Simulation summary

HSE06 run on Pb3GeI8, 2D slab finished: electron affinity = 3.60 eV
PBEsol run on α-germanium(II) selenide, 2D slab, 1 layer finished: electron affinity = 3.54 eV; vs measured: GeSe (Pnma): electron affinity = 4.27 eV (ionisation energy less the band gap)
PBE run on orthorhombic SnSi2C3(100) surface (Imm2, No. 44), 9.7 Å film finished: electron affinity = 4.77 eV
LAK run on 2H-aluminum monophosphide(10-10) surface, 13.4 Å film finished: electron affinity = 3.71 eV
HSE06 run on chalcopyrite copper aluminium ditelluride(110) surface, 10.8 Å film finished: electron affinity = 3.98 eV
SCAN run on rocksalt stannous selenide(001) surface (Fm-3m, No. 225), 12.0 Å film finished: electron affinity = 3.55 eV; vs measured: SnSe (orthorhombic (GeS-type, Pnma)): electron affinity = 4.03 eV ((100) face, photoemission plus optical absorption)
r2SCAN+rVV10 run on tetragonal PbSnO2 (P4/nmm, No. 129), 2D slab, 1 layer (remark: doubtful) finished: electron affinity = 3.14 eV
PBEsol+D3 run on CuPt-type In0.5Ga0.5As(11-20) surface, 8.3 Å film finished: electron affinity = 3.77 eV
PW91 run on GaSe (gallium monoselenide), neutral vacant Se site in a sheet, under +2% of biaxial strain in its plane, 36-atom cell finished: electron affinity = 4.71 eV
r2SCAN+D3(BJ) run on monoclinic BiSbS3 (C2/m, No. 12), 2D slab, 2 layers finished: electron affinity = 5.16 eV
PBE run on CaYAsS (P4/mmm), (110) surface, 11.4 Å film finished: electron affinity = 3.62 eV
HSE06@PBE run on cubic boron nitride(110) surface, 5.1 Å film finished: electron affinity = 3.33 eV; vs measured: BN (cubic, F-43m): electron affinity = -0.3 eV
LDA run on TiSn3S7Se (Cm), sheet, 1 layer finished: electron affinity = 6.22 eV
PBE0@PBE run on SrMgO2 (Pnma), (001) surface, 16.3 Å film finished: electron affinity = 2.01 eV
LDA run on rhombohedral Hf2N2ClBr (R3m, No. 160), 2D slab, 2 layers (remark: doubtful) finished: electron affinity = 4.41 eV
PBE+D3(BJ) run on monoclinic ordered Sb2S1.5Te1.5 (Cm, No. 8), 2D slab, 2 layers (remark: doubtful) finished: electron affinity = 4.04 eV